Within rev-vdW-DF2, LuSe5 [No. 63] (at a pressure of 1.5 GPa) is found to have a V/N of 25.3 A^3/atom.

Within MACE-MPA-0 (machine-learned potential), MnFe3N4 [No. 38] is found to have a relative energy vs. I-42m ordering of -13.57 meV per atom.

Within r2SCAN, LiAl2TaO6 [No. 148] is found to have a CBM effective mass of 1.71 mₑ.

Within r2SCAN, Li2HgSiSe4 [No. 31] is found to have a median optical excitation energy of 5.690 eV.

Within r2SCAN, V3In [No. 63] (keeping the V3Al lattice) is found to have a ⟨dNN⟩ of 2.515 Å and an In-site bond length averaged over the 14 nearest neighbours of 2.818 Å.

TiMnV4Mo2 [No. 59] ((001) in-plane biaxial strain of -2.4%, no out-of-plane cell relaxation) was studied in r2SCAN (remark: doubtful), where its strain energy equals 23.80 meV per atom.

Within vdW-DF2, Zr3RuSi3 [No. 12] is found to have a density of states within about 0.4 eV of the Fermi energy of 0.510 states/eV per atom.

SnHfReS6 [No. 156] was studied in rev-vdW-DF2, where its formation energy from the elements equals -0.80 eV atom⁻¹.

Within PBEsol, FeCr2S4 [No. 227] (+1% [001] uniaxial strain) is found to have a calculated density of 4.176 g/cm^3, a ⟨dNN⟩ of 2.262 Å, a shortest Cr–X distance (X in the first shell) of 2.358 Å, a maximum first-shell Cr–neighbour separation r_max of 2.367 Å and a mean lateral strain ε_lat of -0.306 %. In experiments on unstrained FeCr2S4 (daubréelite, Fd-3m), the density is 3.866 g/cm³ (X-ray density).

1T-TaS2 [No. 164] was studied in rVV10, where its density of states within about 0.2 eV of the Fermi energy equals 0.543 states/eV per atom and its Fermi-surface average of vF equals 4.956 10⁵ m/s.

Within HSE06, NiAs-type IrSn [P63/mmc] (+1.5% biaxial strain in the (11-20) plane, other dimensions held) is found to have a density of states within about 0.2 eV of the Fermi energy of 0.293 states/eV per atom, a Fermi-surface average of vF of 10.09 10⁵ m/s, a strain energy of 10.20 meV per atom and a mean biaxial stress (tension positive) of 5.602 GPa.

TiCu2Al [P4/mmm] (P4/mmm order with 33% unlike pairs) was studied in PBEsol, where its V/N equals 13.4 A^3/atom. Measurements on TiCu2Al (Fm-3m) find a volume of 13.66 Å³/atom (diffraction).

Within PBEsol, K2CuAuI6 [No. 139] (remark: doubtful: two programs disagree under PBEsol) is found to have an optical reflectance for 589 nm light of 15.81 %, an index of refraction at 589 nm of 1.800 and an extinction coefficient k at 589 nm of 0.844.

Within r2SCAN, CdI3 [C2] (+2.4% biaxial strain in the (100) plane) is found to have a maximum first-shell I–neighbour separation r_max of 2.937 Å and a lattice strain perpendicular to the (100) planes of -0.242 %.

Within rVV10, C4H10NO5Re [No. 29] (at a pressure of 2 GPa) (remark: doubtful) is found to have a CBM effective mass of 7.59 mₑ.

Within r2SCAN, Sr4Ga6O12S [No. 217] ((001) in-plane biaxial strain of +2.25%, no out-of-plane cell relaxation) is found to have a CBM effective mass of 0.41 mₑ.

HfNi4Hg [No. 216] was studied in SevenNet-l3i5 (machine-learned potential), where its incompressibility equals 204 GPa.

Within HSE06, ordered Ga0.75Al0.25As0.75Sb0.25 [No. 160] ((0001) biaxial strain, ε = -1.2%) is found to have a cell length a of 4.046 Å, a cell length c of 40.45 Å, a calculated density of 5.062 g/cm^3, a ⟨dNN⟩ of 2.472 Å, a shortest Al–X distance (X in the first shell) of 2.468 Å and a maximum first-shell Al–neighbour separation r_max of 2.662 Å.

AgC2N3 [No. 62] ((100) biaxial strain, ε = +1.2%) was studied in r2SCAN, where its cell length a equals 15.98 Å, its unit cell dimension b equals 3.545 Å, its cell length c equals 6.274 Å, its calculated density equals 3.249 g/cm^3, its ⟨dNN⟩ equals 1.338 Å and its shortest N–X distance (X in the first shell) equals 1.171 Å. In the lab, AgC2N3 (Pnma) shows a = 16.133, b = 3.612, c = 5.983 Å (diffraction, on the paper's own axes).

SO2 [No. 41] (at a pressure of 6 GPa) was studied in r2SCAN+D3(BJ), where its V/N equals 13.4 A^3/atom. As measured, SO2 (Aea2) at ambient pressure has a volume of 18.45 Å³/atom (143 K, diffraction).

Lu2InGa2N5 [No. 107] was studied in SOGGA11, where its computed E_gap equals 0.65 eV.

Within r2SCAN, La2AlSi [No. 38] ((010) biaxial strain, ε = -1.5%) is found to have a maximum first-shell Al–neighbour separation r_max of 2.605 Å and a lattice strain perpendicular to the (010) planes of 1.192 %.

Ta4Ge3P [No. 166] was studied in optPBE-vdW, where its formation energy from the elements equals -0.05 eV atom⁻¹.

Within PET-OMAD-S (machine-learned potential), BaIr2Ga5 [No. 71] is found to have a V/N of 19.8 A^3/atom.